MgHg2ZnTe4 in P3m1, on the lattice of CdHg2ZnTe4; DFT-PBEsol (remark: without LO-TO splitting); top optical phonon: 257 cm⁻¹
MgGa2GeN4 in I-42m, No. 121, -1.5% uniaxial deformation along [001], cell otherwise fixed; DFT-r2SCAN (remark: without LO-TO splitting); top optical phonon: 742 cm⁻¹
ordered MgS0.2Se0.8 in Immm, No. 71; DFT-r2SCAN (remark: without LO-TO splitting); top optical phonon: 319 cm⁻¹
IrIn6 in P4/mmm, No. 123, at 4 GPa; DFT-PBEsol (remark: without LO-TO splitting); top optical phonon: 177 cm⁻¹
KNa2Au3P2 in R-3m, No. 166; DFT-HSE06 (remark: without LO-TO splitting); top optical phonon: 359 cm⁻¹
MgHg6Se5Te2 in R3m, No. 160, -2.4% biaxial strain parallel to (0001); DFT-PBEsol (remark: without LO-TO splitting); top optical phonon: 310 cm⁻¹
CaMgAl in Imma; DFT-HSE06 (remark: without LO-TO splitting); top optical phonon: 328 cm⁻¹
alpha-V2O5 in Pmmn, -1.5% biaxial strain in the (100) plane; DFT-PBEsol (remark: without LO-TO splitting); top optical phonon: 1029 cm⁻¹ [expt.: unstrained V2O5 (layered V2O5 (PDF 41-1426), Pmmn): highest zone-centre phonon 996 cm⁻¹ (powder, operando Raman spectroscopy)]
InGa2Al3As4Sb2 in Cm, -1.5% uniaxial strain along [100]; PET-OMAD-S (machine-learned potential) (remark: without LO-TO splitting); top optical phonon: 350 cm⁻¹
CsRbH2Cl4 in I422; PET-OMat-S (machine-learned potential) (remark: without LO-TO splitting); top optical phonon: 878 cm⁻¹
B2 NiAl, applied [110]–[001] shear of +1.5%; DFT-HSE06 (remark: without LO-TO splitting); top optical phonon: 302 cm⁻¹
Mg4CuAg2 in R-3m; SevenNet-0 (machine-learned potential) (remark: without LO-TO splitting); top optical phonon: 224 cm⁻¹
YAlSe3 in R3m, on the lattice of BiAlSe3; rVV10 (remark: without LO-TO splitting); top optical phonon: 304 cm⁻¹
Cu2Co2PtNi in P4/mmm, No. 123, -0.5% biaxial strain parallel to (001); EAM (force field) (remark: without LO-TO splitting); top optical phonon: 288 cm⁻¹
TaFeIr2 in I-4m2; DFT-HSE06 (remark: not the ground state; without LO-TO splitting); top optical phonon: 251 cm⁻¹
Ba4Tl3InP4 in Cm, No. 8; DFT-PBEsol (remark: without LO-TO splitting); top optical phonon: 238 cm⁻¹
InAl4AsSb4 in R3m, +1.5% uniaxial strain along [11-20]; CHGNet 0.3.0 (machine-learned potential) (remark: without LO-TO splitting); top optical phonon: 264 cm⁻¹
Fr5CuO2Po in P4/mmm, No. 123, under uniaxial strain of +0.5% in the [110] direction; DFT-r2SCAN (remark: without LO-TO splitting); top optical phonon: 601 cm⁻¹
V5Fe in Cmmm, No. 65; DFT-PBEsol (remark: without LO-TO splitting); top optical phonon: 314 cm⁻¹
Ti6Si2C in P-62m; DFT-PBEsol (remark: without LO-TO splitting); top optical phonon: 552 cm⁻¹
Al7AsSb6 in R3m, No. 160; DFT-PBEsol (remark: without LO-TO splitting); top optical phonon: 352 cm⁻¹
InAlPSb in P2221, on the lattice of InAlAsSb; DFT-PBEsol (remark: without LO-TO splitting); top optical phonon: 341 cm⁻¹
MnNi7 in Fm-3m, No. 225, -2.25% (001) biaxial strain, out-of-plane dimension fixed; MACE-MPA-0 (machine-learned potential) (remark: without LO-TO splitting); top optical phonon: 316 cm⁻¹
NaLiH4O2BrI in Pm, No. 6; DFT-r2SCAN (remark: without LO-TO splitting); top optical phonon: 3577 cm⁻¹
RhAlCu4 in P4/mmm, No. 123; DFT-PBEsol (remark: without LO-TO splitting); top optical phonon: 313 cm⁻¹
Ni8B3C in P422, No. 89; DFT-PBEsol (remark: without LO-TO splitting); top optical phonon: 562 cm⁻¹
BaCa3Te4 in P4/mmm; SevenNet-l3i5+D3(BJ) (machine-learned potential) (remark: without LO-TO splitting); top optical phonon: 193 cm⁻¹
YNiNS in R-3m, No. 166; r2SCAN+D3(BJ) (remark: without LO-TO splitting); top optical phonon: 601 cm⁻¹
BaAs2 in C2/c, No. 15; DFT-PBEsol (remark: without LO-TO splitting); top optical phonon: 139 cm⁻¹
HP-Bi2O3, +1.6% biaxial strain parallel to (10-10); DFT-PBEsol (remark: without LO-TO splitting); top optical phonon: 542 cm⁻¹
HfSnPtSe6 in R3, No. 146, at 1.5 GPa; rVV10 (remark: without LO-TO splitting); top optical phonon: 211 cm⁻¹
SrCaZnAs2 in Cmc21, No. 36, -0.8% biaxial strain parallel to (100); DFT-PBEsol (remark: without LO-TO splitting); top optical phonon: 261 cm⁻¹